Q: What does r²SCAN give for orthorhombic CaAuSi (No. 44)?
A: The formation energy per atom is -0.7 eV per atom.

Q: What does r²SCAN give for orthorhombic MoNiB (No. 62)?
A: The formation energy per atom is -0.4 eV per atom.

Task: estimate the GGA-PBE result for antiperovskite La3InC.
Answer: formation energy per atom -0.3 eV per atom

Q: What does GGA-PBE give for tetragonal Ni2Be (No. 139)?
A: The formation energy per atom is -0.3 eV per atom.

Q: What does r²SCAN+rVV10 give for monoclinic ordered Rb0.25K0.75S (No. 5)?
A: The formation energy per atom is -1.1 eV per atom.

Q: What does r²SCAN+rVV10 give for hexagonal BaAuH (No. 194)?
A: The formation energy per atom is -0.6 eV per atom.

Task: estimate the r²SCAN result for tetragonal RbNi2As2 (No. 139).
Answer: formation energy per atom -0.4 eV per atom

Task: estimate the r²SCAN result for AgSc4InS8 (F-43m).
Answer: formation energy per atom -1.7 eV per atom

Q: What does r²SCAN+rVV10 give for tetragonal Ba2Nb4O7 (No. 139)?
A: The formation energy per atom is -2.8 eV per atom.

Task: estimate the r²SCAN result for orthorhombic NpBi2 (No. 65).
Answer: formation energy per atom -0.5 eV per atom

Q: What does r²SCAN give for rhombohedral ordered Ba0.5Sr0.5TiO3 (No. 160)?
A: The formation energy per atom is -3.4 eV per atom.

Q: What does r²SCAN give for AlHO (I4/mmm)?
A: The formation energy per atom is -1.8 eV per atom.

Q: What does r²SCAN+rVV10 give for tetragonal Cs2CaCl4 (No. 139)?
A: The formation energy per atom is -2.6 eV per atom.

Q: What does r²SCAN give for tetragonal NbRh (No. 123)?
A: The formation energy per atom is -0.5 eV per atom.

Task: estimate the GGA-PBE result for CsPt2Ag3 (P6/mmm).
Answer: formation energy per atom 0.1 eV per atom

Task: estimate the r²SCAN result for IrTaO4 (P21212).
Answer: formation energy per atom -2.1 eV per atom

Q: What does r²SCAN give for HoCuPb (P63mc)?
A: The formation energy per atom is -0.5 eV per atom.

Task: estimate the r²SCAN result for hexagonal PtAl3 (No. 194).
Answer: formation energy per atom -0.5 eV per atom

Q: What does vdW-DF-cx give for trigonal LaInI (No. 164)?
A: The formation energy per atom is -1.0 eV per atom.

Q: What does r²SCAN give for α-lanthanum sulfide?
A: The formation energy per atom is -2.5 eV per atom.
Measurements on it find a formation enthalpy of -1184 kJ/mol, or -2.454 eV per atom.

Q: What does r²SCAN give for monoclinic Ba4B2ON4 (No. 12)?
A: The formation energy per atom is -1.4 eV per atom.

Q: What does r²SCAN give for Rb7GdO5 (P1)?
A: The formation energy per atom is -1.6 eV per atom.

Q: What does r²SCAN give for tetragonal CsNaO (No. 129)?
A: The formation energy per atom is -1.2 eV per atom.

Q: What does GGA-PBEsol give for tetragonal Ca2AsBr (No. 141)?
A: The formation energy per atom is -1.6 eV per atom.